Within r²SCAN, a neutral missing Sb atom (v_Sb) (site 1 of 2) in a sheet of GeSb2Te4 (28 atoms/cell) is found to have a distance between the outermost atomic planes of 10.97 Å, an average outward movement of the atoms coordinating the defect site of -0.057 Å and a maximum host-atom displacement of 0.534 Å.
A neutral Si vacancy (site 1 of 2) in Sr3CaSi8 [R32] (24-atom cell) was studied in LDA, where its calculated occupied-unoccupied gap equals 0.000 eV.
A 2D form of WTe2 was studied in PBE, where its a-axis lattice constant equals 3.489 Å, its lattice constant b equals 6.312 Å, its nearest-neighbor distance averaged over all atoms equals 2.755 Å, its distance between the outermost atomic planes equals 4.180 Å and its average nearest-neighbor distance around W (CN = 8) equals 2.797 Å.
A 2D form of CdI2-type HfSe2 (2 layers thick) was studied in PBE+D3(BJ), where its ionization energy equals 5.44 eV.
Li4Ti2SiGeO10 [P-4m2] was studied in LDA+U (remark: doubtful: it includes the strain energy of another functional's geometry), where its excess enthalpy over a mechanical mixture of P4/nmm Li2TiGeO5 and P4/nmm Li2TiSiO5 equals 2.848 meV/atom.
the wurtzite AlAs(11-20) surface (6.0 Å thick film) was studied in PBE0@PBE, where its ionization energy equals 6.22 eV. Measurements on AlAs (F-43m) find an ionisation energy of 6 eV.
Sb-site Sn (Sn_Sb) (next to 1 Al and 3 Ga) in rhombohedral InGa2Al2Sb5 [R3m] (sublattice concentration 1/20) was studied in r²SCAN, where its energy of substitution equals 0.93 eV.
Within PET-OMat-S (machine-learned potential), triclinic CsRbSn4Cl5Br5 [P1] is found to have a VRH shear modulus G of 4.13 GPa, a Young's modulus (Voigt–Reuss–Hill average) of 10.13 GPa, a maximum zone-centre vibrational frequency of the computational cell of 233.8 cm⁻¹, an excess enthalpy over a mechanical mixture of Cm Cs2Sn4Cl5Br5 and Cm Rb2Sn4Cl5Br5 of 0.427 meV/atom, a Poisson's ratio ν_H in the Hill approximation of 0.226 and a longitudinal sound velocity v_l (polycrystalline) of 1.766 km/s.
Within revPBE, the (001) surface of fcc Fe [Fm-3m] (14.0 Å film) (remark: not the ground state) is found to have a DOS at the Fermi level of 1.017 states/eV per atom, a spin polarization near E_F of -44.89 % and a largest local spin magnetic moment μ_spin of 2.748 μ_B.
the cubic LiRuGa2(110) surface [Fm-3m] (10.7 Å thick film) was studied in LDA, where its calculated band gap equals 0.00 eV.
Within HSE06@PBE, the (110) surface of RbBr [Pm-3m] (16.8 Å film) is found to have an ionization energy of 6.05 eV.
Within PBE, the wurtzite GaSb(10-10) surface (15.2 Å thick film) is found to have an electron affinity of 4.04 eV. When GaSb (cubic, F-43m) is measured, the electron affinity is 4.06 eV (300 K).
Within WC, a 2D form of Mo3WSe8 is found to have a calculated band gap of 1.60 eV.
Within PET-OMAD-S (machine-learned potential), the hexagonal La2O3(0001) surface [P-3m1] (6.0 Å thick film) is found to have a surface formation energy of 0.51 J/m².
Within r²SCAN, a sheet of AgInI4 [P2/m] (1 layer) is found to have an electron affinity of 4.80 eV.
rhombohedral Mn2Pt2SnSb [R3m] was studied in LAK (remark: doubtful: it includes the strain energy of another functional's geometry), where its formation energy equals -0.57 eV per atom.
Within PBE, chalcopyrite CuAlS2 is found to have a calculated density of 3.419 g/cm³, a nearest-neighbor distance averaged over all atoms of 2.291 Å, an a-axis lattice constant of 5.336 Å, a c-axis lattice parameter of 10.55 Å and an average nearest-neighbor distance around Al (CN = 4) of 2.280 Å. In experiments on it, the density is 3.47 g/cm³ (chalcopyrite) and a = 5.323, c = 10.44 Å (chalcopyrite, 298 K).
A neutral Nb interstitial in TaNbO5 [Pm] (under +1% of biaxial strain in the (001) plane (on the ordered crystal's own axes), 28-atom cell) was studied in PBE (remark: doubtful), where its total magnetic moment per cell equals 0.305 μ_B and its largest local spin magnetic moment μ_spin equals 0.086 μ_B.
orthorhombic SrCaGe [Pnma] was studied in PBE, where its cell volume per atom equals 31.1 Å^3/atom. Experimentally, it has a volume of 30.77 Å³/atom (diffraction).
Within r²SCAN, TiHfCN [I-4m2] is found to have an a-axis lattice constant of 4.447 Å and a c-axis lattice parameter of 8.921 Å.
Within PBE, the FeSi-type MnSi(001) surface (6.8 Å thick film) is found to have a surface formation energy of 2.05 J/m².
the hexagonal close-packed Pb(0001) surface (5.8 Å thick film) was studied in PBE, where its calculated band gap equals 0.00 eV. In experiments on bulk Pb (phase not stated), the band gap is 0 eV (a metal, no gap).
A neutral O interstitial in Co3NiSi8 [I4/mmm] (24-atom cell) was studied in LDA, where its maximum host-atom displacement equals 0.324 Å.
Within LDA, monoclinic BaSeS [Cc] is found to have an electron effective mass m* of 0.24 m0.